- Co4SbAs3S4 [P1]: DFT-LDA alloy formation enthalpy from the Pca21 parent compounds CoAsS and CoSbS 20.19 meV atom⁻¹
- MoRu5 [P-62m]: GGA-PBEsol volume per atom 13.6 A^3/atom
- BaO2 [Immm]: r2SCAN meta-GGA lowest zone-center optical phonon frequency (negative if imaginary) 93.90 1/cm
- Mg2HgO3 [P42/mmc]: r2SCAN meta-GGA (remark: doubtful) hole effective mass mh* harmonically averaged over directions 1.072 m_0
- hcp In: r2SCAN meta-GGA lowest zone-center optical phonon frequency (negative if imaginary) 22.15 1/cm
- defect chalcopyrite MnGa2Se4, -1.2% (001) biaxial strain: HSE06 hybrid DFT volume per atom 25.3 A^3/atom [experiment: unstrained MnGa2Se4 (I-4): volume 24.76 Å³/atom (diffraction)]
- H2MgO2 [Cm]: r2SCAN+D3(BJ)-ATM relative permittivity εr (electronic contribution, averaged over directions) 2.549, static refractive index n(0) averaged over directions 1.597 [experiment: H2MgO2 (brucite, P-3m1): electronic permittivity 2.5 (single crystal, along c, square of measured refractive index), refractive index 1.581 (at 589 nm)]
- NaYAs2O7 [C2], -2% uniaxial strain along [100]: PET-OMAD-S (machine-learned potential) strain energy 1.479 meV atom⁻¹, σ_uniaxial (tensile > 0) -1.620 GPa